Calculations on a neutral Cd vacancy in CdO (F-43m) (32-atom cell) with DFT (PBE) yield a net spin moment of the cell of 1.997 μB and a largest spin moment on one atom of 0.251 μB. With rigid-ion Morse (force field), we obtain for GeO4Sn(100) (No. 65) (12.9 Å film) a surface energy of 2.1 J/m². With r²SCAN+D3(BJ), we obtain for AsPSnZn (No. 9) a hole mass (harmonic mean over directions) of 0.156 m_e. With HSE06@PBE, we obtain for the (11-20) surface of YAlO3 (yttrium orthoaluminate) (No. 167) (7.9 Å film) a calculated band gap of 5.7 eV. With DFT (PBE), we obtain for Si4TiV (No. 38) a formation energy of -0.4 eV per atom. With DFT (PBEsol), we obtain for Mg3O5Zn2 (No. 12) an electron effective mass of 0.28 electron masses. With revPBE, we obtain for As2MgSn(11-20) (No. 160) (8.6 Å film) an electron affinity of 4.3 eV. With hybrid DFT (HSE06), we obtain for a sheet of berndtite (tin disulfide) (No. 164) (3 layers) a calculated smallest direct gap of 2.576 eV. Experiment gives bulk SnS2 (CdI2 type, P-3m1) a smallest direct gap of 2.88 eV (single crystal, forbidden direct transitions, optical absorption). With DFT (PBE), we obtain for neutral sulfur on the lead site in galena (lead sulfide) (32-atom cell) a calculated gap between filled and empty levels of 0.000 eV. With r²SCAN0, we obtain for CsGaS2-mC16 a calculated band gap of 5.3 eV. With PET-OMat-S+D3(BJ) (machine-learned potential), we obtain for CdHg2Te3 (Imm2) a formation energy of -0.2 eV per atom. With DFT (PBEsol), we obtain for a neutral In vacancy in ZnInAlO4 (Imma) (28-atom cell) a mean outward shift of the defect site's first shell of neighbours of 0.060 Å and a largest shift of a host atom of 0.095 Å. Calculations on a neutral molybdenum-site vacancy (next to 6 Se) in MoS2Se2W (No. 156) (36-atom cell) with PBE+D3(BJ) yield a mean outward shift of the defect site's first shell of neighbours of -0.104 Å and a largest shift of a host atom of 0.118 Å. Calculations on CMnV(100) (No. 119) (7.9 Å film) with MACE-MPA-0 (machine-learned potential) yield a surface energy of 2.0 J/m². Calculations on the (11-20) surface of CsNbF6 (R-3) (12.0 Å film) with HSE06@PBE yield an ionization energy of 11.2 eV. With PET-OMAD-S (machine-learned potential), we obtain for a neutral nitrogen-site vacancy (next to 4 Ti and 2 Zr) in N2TiZr (No. 123) (32-atom cell, from the pure elements) a formation energy of 2.8 eV. Calculations on zinc-blende tungsten carbide with DFT (PBEsol) yield a lattice constant a of 4.666 Å, a density of 12.81 g/cm³, a mean distance to the nearest neighbour of 2.020 Å and a mean distance from W to its 4 nearest neighbours of 2.020 Å. In the lab, WC (hexagonal, P-6m2) shows a density of 15.5 g/cm³. Calculations on lithium incorporated on the silver sublattice in L12 AgAu3 (No. 221) (1 in 8) with DFT (PBEsol) yield a lattice constant a of 4.065 Å, a mean distance from the doped site to its 12 nearest neighbours of 2.844 Å and a change in volume per atom of -0.656 %. Calculations on AsMn3Ni3P2 (No. 174) with DFT (PBE) (remark: not the ground state) yield a density of states within about 0.4 eV of the Fermi level of 0.678 states/eV per atom, a spin polarisation near the Fermi level of -38.65 % and a largest spin moment on one atom of 2.431 μB. Calculations on MgO5Zn4 (No. 82) with DFT (PBEsol) yield a lattice constant a of 7.196 Å, a lattice constant c of 4.552 Å, a density of 5.155 g/cm³, a mean distance to the nearest neighbour of 1.969 Å and a shortest distance between two atoms of 1.968 Å. Calculations on Si4Sn3 (No. 160) with vdW-DF2 (remark: doubtful) yield a density of states within about 0.4 eV of the Fermi level of 0.156 states/eV per atom. With rev-vdW-DF2, we obtain for the (110) surface of zinc-blende BP (F-43m) (6.4 Å film) a calculated smallest direct gap of 1.522 eV. Experimentally, BP (F-43m) has a smallest direct gap of 4.25 eV (film, photo- and electroreflectance). Calculations on WC-type hafnium nitride with DFT (PBEsol) yield a lattice constant a of 3.064 Å, a lattice constant c of 2.876 Å, a density of 13.67 g/cm³, a mean distance to the nearest neighbour of 2.280 Å and a mean distance from Hf to its 6 nearest neighbours of 2.280 Å. Experimentally, HfN (cubic, Fm-3m) has a density of 13.8 g/cm³ (298 K). Calculations on a neutral nitrogen-site vacancy in CCsN (No. 38) (36-atom cell, from the pure elements) with DFT (r2SCAN) (remark: doubtful: it includes the strain energy of another functional's geometry) yield a formation energy of 5.1 eV.